Experimentally, unstrained As2S3 (amorphous) has an optical gap of 2.32 eV (298 K, Tauc gap).
Q: What does HSE06+D3 give for triclinic As2S3 in P-1 (uniaxial strain ∥ [010]: +1.5%)?
A: The calculated band gap is 2.86 eV.

Q: What does r2SCAN give for monoclinic Ta2Nb2Cr6CoNi in P2/m?
A: The cell volume per atom is 13.4 Å3/atom.

Task: estimate the HSE06+D3(BJ) result for Hf4Ta4TeSe3 in I4mm.
Answer: ΔE_f -0.83 eV/atom

Q: What does HSE06 give for rhombohedral Ti4IrNi3 in R-3m (-0.8% equibiaxial strain in (0001))?
A: The calculated band gap is 0.00 eV.

Q: What does PBEsol give for hexagonal H4NiNBr3 in P6_3?
A: The net magnetization is 0.22 Bohr magnetons per atom.

Q: What does MS0 give for tetragonal LuMn2Sn2 in I4/mmm (remark: not the ground state)?
A: The N(E) within ~0.2 eV of E_F is 0.683 states/eV per atom and the maximum local spin moment is 3.597 Bohr magnetons.

Q: What does r2SCAN give for trigonal La3BiSe2 in P-3m1 ((0001) biaxial strain, ε_∥ = +1.5%, ε_⊥ = 0)?
A: The mean nearest-neighbour distance is 3.151 Å, the minimum first-shell distance around Bi is 3.285 Å and the largest Bi–ligand distance in the first coordination shell is 3.285 Å.

Measurements on BaTiO3 (perovskite, P4mm) find a band gap of 3.22 eV.
Task: estimate the HSE06 result for rhombohedral BaTiO3 in R3m.
Answer: calculated band gap 3.79 eV

Q: What does PBEsol give for rhombohedral Pb2MgSn2S5 in R-3m?
A: The cell volume per atom is 23.3 Å3/atom.

Q: What does CHGNet 0.3.0 (machine-learned potential) give for IrAl2 in Fm-3m (-1% uniaxial strain along [111])?
A: The energy difference ΔE with respect to the unstrained lattice is 0.085 meV per atom and the σ (uniaxial, tension positive) is -0.283 GPa.

Measurements on unstrained TiIr (P4/mmm) find a volume of 15.21 Å³/atom (diffraction).
Q: What does PET-OMat-S (machine-learned potential) give for L10 TiIr (uniaxial strain ∥ [001]: -1.6%)?
A: The cell volume per atom is 15.0 Å3/atom.

Q: What does HSE06 give for tetragonal CS2 in P4_2/mnm (at a pressure of 2 GPa)?
A: The calculated band gap is 3.08 eV.

Q: What does HSE06 give for MnCN2 in P63/mmc (remark: not the ground state)?
A: The cell volume per atom is 11.8 Å3/atom.

Q: What does r2SCAN give for tetragonal ordered Ge0.875Si0.125 in P-4m2 (-1.6% equibiaxial strain in (001))?
A: The cell volume per atom is 22.0 Å3/atom.

Task: estimate the SOGGA result for orthorhombic Sc3InAl2N6 in Amm2.
Answer: calculated band gap 0.62 eV

Task: estimate the PBEsol result for orthorhombic Co7Ag in Fmm2 (+2% equibiaxial strain in (001)).
Answer: lattice parameter a 5.115 Å, lattice constant b 8.282 Å, cell parameter along the c axis 8.605 Å, ρ 9.483 g/cm^3, mean nearest-neighbour distance 2.453 Å and minimum first-shell distance around Ag 2.489 Å

Task: estimate the rVV10 result for monoclinic C6H6N2O4S in Cc (at a pressure of 3 GPa) (remark: doubtful).
Answer: orientationally averaged effective hole mass (harmonic average) 2.273 m_e

Task: estimate the HSE06 result for NbAu5 in Cmmm (+2% biaxial strain in the (001) plane).
Answer: N(E) within ~0.2 eV of E_F 0.541 states/eV per atom, energy difference ΔE with respect to the unstrained lattice 3.168 meV per atom and average in-plane stress (tensile positive) 1.393 GPa

In the lab, HfO2 (P21/c) shows a shear modulus of 109.2 GPa (powder, sonic resonance at room temperature). In the lab, HfO2 (phase not stated) shows a Young's modulus of 220 GPa.
Q: What does rVV10+U give for cubic HfO2?
A: The polycrystalline shear modulus in the Voigt-Reuss-Hill approximation is 108.9 GPa, the polycrystalline Young's modulus (Hill) is 284.7 GPa, the elastic tensor component C11 is 541.8 GPa, the elastic tensor component C12 is 98.52 GPa and the elastic tensor component C44 is 64.73 GPa.

Task: estimate the PBEsol result for tetragonal La2MnCo3As4 in P-4m2.
Answer: cell volume per atom 16.5 Å3/atom

Q: What does PBEsol give for cubic Mo2IrNiSi2 in F-43m (at a pressure of 4 GPa)?
A: The calculated band gap is 0.00 eV.

Q: What does vdW-DF give for tetragonal La2Ni4ZnTl3 in P-4m2?
A: The N(E) within ~0.2 eV of E_F is 0.878 states/eV per atom.

Q: What does TM give for trigonal Sc2TiO3 in P-3m1 (remark: doubtful: it includes the strain energy of another functional's geometry)?
A: The ΔE_f is -2.81 eV/atom.

Q: What does HSE06+D3(BJ) give for C22H24Te4 in P-1 (remark: doubtful: the cell isn't fully relaxed)?
A: The ΔE_f is 0.04 eV/atom.